Simulation summary

| Formula | Space group | System | Method | Remark | Result | experimental value |
|---|---|---|---|---|---|---|
| ordered Cd0.75Hg0.25S | Cm, monoclinic | - | r2SCAN meta-GGA | - | computed band gap 1.1 eV | - |
| TiGeO4 (010) | Cmmm, orthorhombic | 9.6-Å-thick slab | DFT-LDA | doubtful: it includes the strain energy of another functional's geometry | surface energy 1.4 J/m² | - |
| Zn3PbSn2P6 | P-4m2 | neutral P interstitial, 24-atom cell, from the pure elements | DFT-LDA | doubtful: it includes the strain energy of another functional's geometry | defect formation energy 1.3 eV | - |
| cubic zinc sulfide (110) | - | 15.1-Å-thick slab | DFT (PBEsol) | - | ionization potential 6.0 eV | ionisation energy = 7.5 eV ((110) face, photoemission) |